## AgTlGeSe4 [I-4]
r2SCAN results
volume: 27 Å3/atom

## NiRu [Pm-3m], on the lattice of NiMn
PBEsol results
remark: without LO-TO splitting
maximum zone-center phonon frequency (no LO-TO splitting): 242 cm⁻¹

## BaNbNiAs2 [I-4m2]
PBEsol results
remark: without LO-TO splitting
maximum zone-center phonon frequency (no LO-TO splitting): 286 cm⁻¹

## LiAgTe [Cmme]
PBEsol results
remark: without LO-TO splitting
maximum zone-center phonon frequency (no LO-TO splitting): 341 cm⁻¹

## ordered VMo0.75W0.25 [Fmmm]
OFR2 results
density of states within about 0.2 eV of the Fermi energy: 0.940 states/eV per atom

## GdIr2Ga2 [I4/mmm]
PBEsol results
lowest optical phonon frequency at Γ (imaginary shown as negative): 75.79 cm⁻¹

## ordered Hf0.25Zr0.5Ti0.25O2 [Pm], +3% biaxial strain in the (001) plane, other dimensions held
LDA results
theoretical direct gap E_g,dir: 3.160 eV

## ordered Ba0.75Sr0.25IBr [Pm]
r2SCANh results
remark: doubtful: it includes the strain energy of another functional's geometry
ΔH_mix relative to BaIBr (Pnma) and SrIBr (Pnma): 3.515 meV atom⁻¹

## L12 TiPt3
r2SCAN-L results
volume: 15 Å3/atom
observed: volume = 14.80 Å³/atom (diffraction)

## AlAsSiSe [P3m1], +2% uniaxial strain along [11-20], other dimensions held
optB88-vdW results
lowest optical phonon frequency at Γ (imaginary shown as negative): 67.75 cm⁻¹

## Cs2Cd2SnTe4 [C2/m], -3% uniaxial strain along [100]
PBEsol results
lowest optical phonon frequency at Γ (imaginary shown as negative): 35.31 cm⁻¹
relative permittivity ε_r (electronic contribution, averaged over directions): 8.396
static refractive index n(0) averaged over directions: 2.897

## Ca4Sn6AlZn [P1]
optB86b-vdW results
remark: doubtful: it includes the strain energy of another functional's geometry
E_f: -0.5 eV per atom

## Ti3NbMoGe3 [P4mm]
HSE12s results
net spin moment: 0.2 Bohr magnetons per atom

## TiMoS4 [R3m], on the lattice of ZrMoS4
r2SCAN+rVV10 results
theoretical band-gap energy: 0.0 eV

## W2TaB2 [P4/mbm]
r2SCAN results
ρ(300 K): 30 μΩ·cm

## Ba3Sr4O7 [Immm], -3.6% uniaxial strain along [001], other dimensions held
r2SCAN results
remark: without LO-TO splitting
maximum zone-center phonon frequency (no LO-TO splitting): 461 cm⁻¹

## HfPd5Zn [P4/mmm], on the lattice of NbPd5Zn
TPSS results
theoretical band-gap energy: 0.0 eV

## cubic perovskite KTaO3, started as P4mm
RPA@r2SCAN results
remark: doubtful: it includes the strain energy of another functional's geometry
E_f: -2.9 eV per atom
observed: formation enthalpy = -1408 kJ/mol (perovskite, powder, calorimetry)

## In2Al2PBi3 [P-4m2]
PET-OMAD-S (machine-learned potential) results
volume: 32 Å3/atom

## IrGaS [Pmn21]
PBEsol results
remark: without LO-TO splitting
maximum zone-center phonon frequency (no LO-TO splitting): 428 cm⁻¹

## Mn2FeIn [P4/mmm]
PBEsol results
lowest optical phonon frequency at Γ (imaginary shown as negative): 127.7 cm⁻¹

## CuP [Cmcm], on the lattice of RuP
LDA results
theoretical band-gap energy: 0.0 eV

## TaRh [P4/mmm], on the lattice of VRh
PBEsol results
lowest optical phonon frequency at Γ (imaginary shown as negative): 198.2 cm⁻¹

## In4NSbAs2 [Pmm2]
r2SCAN+D3(BJ)-ATM+SOC results
ΔH_mix relative to In4NSb3 (Pmm2) and In4NAs3 (Pmm2): -2.485 meV atom⁻¹

## Sr2TiPbO6 [Fm-3m], on the lattice of Ba2TiPbO6
r2SCAN results
average nearest-neighbor distance: 2.183 Å
average Sr-site bond length (12 nearest neighbors): 2.925 Å

## InSnSb [P3m1], +1.5% uniaxial strain along [0001]
r2SCAN results
density of states within about 0.2 eV of the Fermi energy: 0.367 states/eV per atom
average v_F: 9.069 10⁵ m/s

## TiAl7 [P2/m]
r2SCAN results
volume: 16 Å3/atom

## BeGaAlTe4 [I-4], -0.8% biaxial strain in the (001) plane
HISS+SOC results
theoretical direct gap E_g,dir: 2.351 eV
strain energy: 0.848 meV atom⁻¹
direction-averaged in-plane stress σ_ip (positive for tension): -0.602 GPa

## Ti4RuPtSi4 [C2/m]
LDA results
remark: doubtful: it includes the strain energy of another functional's geometry
ΔH_mix relative to Ti2RuSi2 (Immm) and Ti2PtSi2 (Immm): 3.567 meV atom⁻¹

## Sn3Se4TeS [Cm]
r2SCAN+rVV10+SOC results
remark: doubtful
electron band mass: 0.32 m0

## CaAu2Ge2 [I4/mmm]
r2SCAN+SOC results
density of states within about 0.2 eV of the Fermi energy: 0.287 states/eV per atom

## K2SnHfTe3Se [Pm]
PBEsol results
remark: doubtful: the gap is so narrow that the bands may be crossed or inverted
theoretical band-gap energy: 0.1 eV